DFT results

## inverse Heusler CoMn₂Ge [F-43m, No. 216], -2.25% biaxial (001) strain at constant perpendicular cell length
WC results
calculated E_gap: 0.00 eV

## GeAsSe [Pnna, No. 52]
CAM-B3LYP results
calculated E_gap: 5.10 eV

## AgCo [P4/nmm, No. 129], lattice parameters set to CoPt values
DFT-PBEsol results
calculated E_gap: 0.00 eV

## ordered GaTe₀.₅Se₀.₅ [P6₃mc, No. 186]
HSE06+D3 results
calculated E_gap: 1.32 eV
observed: GaTe0.5Se0.5 (alloy, monoclinic, C2/m): band gap = 1.8 eV (nanostructure, photoluminescence)

## perovskite ScYO₃
DFT-HSE06 results
calculated E_gap: 6.30 eV
observed: ScYO3 (amorphous): band gap = 6.0 eV (film)

## Fe₅Co [Amm2, No. 38], uniaxial strain ε = +2.4% along [100]
DFT-HSE06 results
calculated E_gap: 0.00 eV

## C16H10HgN4O2 [P-1], at 3 GPa
HSE06+D3(BJ) results
calculated E_gap: 2.32 eV

## NbAg₃S₃Se [R3m, No. 160]
DFT-HSE06 results
calculated E_gap: 2.50 eV

## AgScCs₂H₆ [Fm-3m, No. 225]
DD-r2SCANH results
calculated E_gap: 4.01 eV

## Pd3Cd [Pm-3m]
DFT-HSE06 results
calculated E_gap: 0.00 eV

## SrS₄ [C2/c, No. 15]
MS-PBEl results
calculated E_gap: 0.00 eV

## SnGa₂MgN₄ [Amm2, No. 38]
r2SCANh results
calculated E_gap: 1.17 eV

## ZnAl2O4 [Cmcm]
DFT-HSE06 results
calculated E_gap: 5.43 eV

## H4MnO2Cl2 [C2/m], -3% uniaxial strain along [001]
mBJ results
remark: not the ground state
calculated E_gap: 3.59 eV

## Rh2AgGe [Fm-3m]
HISS+SOC results
calculated E_gap: 0.00 eV

## SrTaH7 [P21/m], at 3 GPa
DFT-HSE06 results
calculated E_gap: 2.37 eV

## Lu3Al7 [Cmmm]
DFT-HSE06 results
calculated E_gap: 0.00 eV

## In₄Rh₂YLa [C2/m, No. 12]
DFT-HSE06 results
calculated E_gap: 0.00 eV

## CdAg₂GeTe₄ [I-42m, No. 121], uniaxial strain ε = -1.5% along [100]
DFT-HSE06 results
calculated E_gap: 0.50 eV

## CH3GeNO [Pnma], at 2 GPa
r2SCAN+D3(BJ) results
calculated E_gap: 5.49 eV

## C₄H₆I₂N₂Zn [Cmcm, No. 63], pressurized to 2 GPa
HSE06+D3 results
calculated E_gap: 4.90 eV

## Ga2Al4N3P3 [Cm]
HSEsol results
calculated E_gap: 0.99 eV

## L12 SnPd₃, +3% (111) biaxial strain
DFT-HSE06 results
calculated E_gap: 0.00 eV

## Hg₂ZnMgSeTe₃ [Amm2, No. 38]
DFT-HSE06 results
calculated E_gap: 0.96 eV

## AgScKFrCl₆ [F-43m, No. 216]
DFT-HSE06 results
calculated E_gap: 4.96 eV

## AlAgMg₂Te₄ [I-42m, No. 121], -1.5% biaxial (100) strain at constant perpendicular cell length
evGW@r2SCAN results
calculated E_gap: 3.40 eV

## Ag3PS4 [I-42m], -1% biaxial strain in the (001) plane
DFT-PBEsol results
calculated E_gap: 0.96 eV
observed: unstrained Ag3PS4 (Pmn21): optical gap = 2.43 eV (at room temperature, by diffuse reflectance)

## Cd2HgZnSe4 [Imm2]
DFT-HSE06 results
calculated E_gap: 1.08 eV

## SiBi₄Te₇ [P-3m1, No. 164], +1.5% (0001) biaxial strain
DFT-HSE06 results
calculated E_gap: 0.81 eV

## wurtzite BP, applied [1-100]–[11-20] shear of +2.25%
DFT (LDA) results
calculated E_gap: 0.68 eV
observed: unstrained BP (F-43m): band gap = 2.0 eV (298 K)

## Pb4Hf3RuO12 [P4/mmm]
DFT-HSE06 results
calculated E_gap: 0.00 eV

## Al₃Rh₂Fe [P4/mmm, No. 123], applied [100]–[001] shear of +3.6%
DFT (LDA) results
calculated E_gap: 0.00 eV